Calculated properties

[revPBE] InBeAs (space group P63/mmc): theoretical band gap = 0.0 eV
[PBE0] TiSiO4 (space group Cmmm, orthorhombic), biaxial ε∥ = +1.5%, (010) plane: theoretical band gap = 3.4 eV
[PBE0@PBE] WMoO6 (space group P2_1, monoclinic): theoretical band gap = 3.6 eV
[rev-vdW-DF2] PdAl2 (space group Fm-3m, cubic): theoretical band gap = 0.0 eV
[HSE06@PBE] YLuO3 (space group P3m1, trigonal), biaxial ε∥ = +1%, (11-20) plane: theoretical band gap = 5.8 eV
[HSEsol] AlBN2 (space group P-6m2): theoretical band gap = 3.7 eV
[revPBE] LaCrGe3 (space group P6_3/mmc, hexagonal): theoretical band gap = 0.0 eV; vs experiment: band gap 0 eV (hexagonal, metallic, no gap)
[DFT-PBEsol] Rb4Ca3CdCl12 (space group Im-3m): theoretical band gap = 4.5 eV
[DFT (LDA)] HfSSe, sheet: theoretical band gap = 0.5 eV
[r2SCAN+rVV10] akimotoite (MgSiO3), under uniaxial strain of +2% in the [0001] direction: theoretical band gap = 7.0 eV; vs experiment: unstrained MgSiO3 (enstatite, Pbca): band gap 8.8 eV (300 K, normal-incidence specular reflectance)
[SCAN] Ba3HfTi2O9 (space group Amm2), +2.4% uniaxial strain along [001]: theoretical band gap = 3.1 eV
[SCAN] MgHg3S2Se2 (space group P3m1, trigonal): theoretical band gap = 0.0 eV
[DFT-PBE] AlBSb2 (space group C2/m, monoclinic): theoretical band gap = 0.0 eV
[HSE03] LaLuAl2O6 (space group P21/c): theoretical band gap = 4.6 eV
[DFT-PBEsol] WAl2 (space group Cmmm, orthorhombic): theoretical band gap = 0.0 eV
[WC] Al4PAs2Sb (space group Pm, monoclinic), biaxial ε∥ = -1.5%, (010) plane: theoretical band gap = 0.8 eV
[r2SCAN+rVV10] Mg2Br3I (space group P3m1, trigonal): theoretical band gap = 3.7 eV
[DFT-PBEsol] ZrTiSn2S8 (space group P2/m), on the lattice of ZrTiSn2Se8: theoretical band gap = 0.0 eV
[DFT-PBEsol] Ga3N2As (space group P3m1, trigonal), biaxial ε∥ = +0.5%, (0001) plane: theoretical band gap = 0.0 eV
[r2SCAN+rVV10] TaMoSe3Te (space group P3m1), -0.5% uniaxial strain along [1-100]: theoretical band gap = 0.0 eV
[DFT-r2SCAN] NbW3S7Se (space group Pm): theoretical band gap = 0.0 eV
[PBE+D3(BJ)] InAlN2 (space group P3m1, trigonal), uniaxial ε_[0001] = +3%, ε⊥ = 0: theoretical band gap = 0.4 eV; vs experiment: Al0.5In0.5N (alloy, wurtzite, P63mc): optical gap 2.56 eV (film, sputtered on sapphire, degenerate n-type 10^20-10^21 cm-3, Burstein-Moss shifted)
[DFT-PBEsol] Sn3SSe5 (space group P3m1, trigonal): theoretical band gap = 0.4 eV; vs experiment: Sn3SSe5 (alloy, P-3m1): optical gap 1.41 eV (300 K, piezoreflectance)
[HSE06@PBE] cubic perovskite MgSnO3, 10 GPa: theoretical band gap = 2.8 eV; vs experiment: MgSnO3 (phase not stated): optical gap 3.38 eV (film, direct allowed, spray-deposited from 1:1 Mg:Sn solution, annealed at 500 C, Tauc plot)